Calculated properties

When Ga2 Te5 (I4/m) is measured, a = 7.913, c = 6.848 Å (X-ray diffraction). Ga2 Te5 in I4/m was studied in DFT (r2SCAN), where its a-axis length equals 8.139 Å and its c-axis lattice parameter equals 6.916 Å.
A neutral Mn monovacancy (next to 2 Fe, 4 Mn and 8 Ni) in Fe1 Mn4 Ni5 in C2/m (30-atom cell) was studied in DFT (PBEsol), where its electronic density of states near the Fermi level (within about 0.4 eV) equals 0.948 states/eV per atom, its spin polarization P close to the Fermi level equals -49.82 %, its total spin magnetic moment of the cell equals 58.31 μB and its maximum local spin moment equals 3.428 μB.